Calculations on HgMg3STe3 in P3m1 with MACE-MPA-0 (machine-learned potential) (remark: without LO-TO splitting) yield a top zone-centre optical mode of 333 cm⁻¹.

With GFN1-xTB (tight binding), we obtain for rock-salt GaN in Fm-3m (+4.5% biaxial strain in the (110) plane) an E_strained − E_unstrained of 25.73 meV per atom and an average of the two in-plane principal stresses (tension taken as positive) of 7.960 GPa.

Calculations on Zr2TaIn in P4/mmm with DFT (PBEsol) yield a second-order elastic constant C13 of 98.92 GPa, a second-order elastic constant C33 of 136.9 GPa, a second-order elastic constant C44 of 70.40 GPa, a free-carrier plasma energy averaged over all directions of 4.350 eV, an in-plane Drude plasma frequency of 4.926 eV and a bare c-axis plasma frequency ωp,c of 2.867 eV.

Calculations on Sn3SiGe4 in Amm2 (+0.5% biaxial strain in the (100) plane) with hybrid DFT (HSE06) yield an E_strained − E_unstrained of 0.563 meV per atom and an average of the two in-plane principal stresses (tension taken as positive) of 0.642 GPa.

Calculations on Ca3Ga2Sb4 in C2/c with hybrid DFT (HSE06) yield a formation enthalpy of -0.73 eV atom⁻¹.

With DFT (PBEsol), we obtain for SrRh2GeP in I4mm a density of states within about 0.2 eV of the Fermi energy of 0.491 states/eV per atom, a GH of 57.30 GPa, an E_VRH of 141.7 GPa, a second-order elastic constant C11 of 203.9 GPa, a second-order elastic constant C12 of 78.64 GPa and a second-order elastic constant C13 of 67.94 GPa.

With DFT (PBEsol), we obtain for Cs2Au2Zn2Te3Se in Cm an average ε∞ of 6.800 and a long-wavelength refractive index n∞ averaged over polarisation directions of 2.608.

With DFT (PBEsol), we obtain for Pb3S2Br2 in C2/m (remark: doubtful) an average ε∞ of 7.905 and a long-wavelength refractive index n∞ averaged over polarisation directions of 2.812.

With GW (G0W0 from r2SCAN), we obtain for ScNaTe2 in R3m a computed bandgap of 2.16 eV. When ScNaTe2 (R-3m) is measured, the band gap is 1.2 eV (powder, optical absorption).

With hybrid DFT (HSE06), we obtain for K2VI3F in Immm a lattice parameter a of 4.220 Å, a unit-cell edge length b of 5.807 Å, a lattice parameter c of 18.59 Å, a mass per unit volume of 3.855 g/cc and an average nearest-neighbor distance of 2.854 Å.

With WC, we obtain for InGa2AsP2 in I-4m2 a mh* (harmonic average over directions) of 0.121 m_e.

With DFT-LDA, we obtain for InGa3P2Sb2 in P-4m2 (-3% biaxial strain in the (001) plane) (remark: doubtful: the gap is so narrow that the bands may be crossed or inverted) a computed bandgap of 0.14 eV.

Calculations on SnAgGe in F-43m (on the lattice of SnPtGe) with DFT (PBEsol) yield a density of states within about 0.2 eV of the Fermi energy of 0.518 states/eV per atom.

With hybrid DFT (HSE06), we obtain for θ-TaN in P-6m2 (-0.75% biaxial strain in the (10-10) plane) an average volume per atom of 10.6 Å³/atom. As measured, unstrained TaN (P-6m2) has a volume of 10.78 Å³/atom (diffraction).

Calculations on MgBe2Zn2Te5 in R3m with LAK yield a computed bandgap of 2.52 eV.

With DFT (r2SCAN), we obtain for LuCuGa in P63/mmc a density of states within about 0.2 eV of the Fermi energy of 0.451 states/eV per atom, a free-carrier plasma energy averaged over all directions of 5.604 eV, an in-plane Drude plasma frequency of 4.507 eV, a bare c-axis plasma frequency ωp,c of 7.319 eV, a ρ × λ (directional average) of 11.60 10⁻¹⁶ Ω m² and a (ρλ)_ab of 17.75 10⁻¹⁶ Ω m².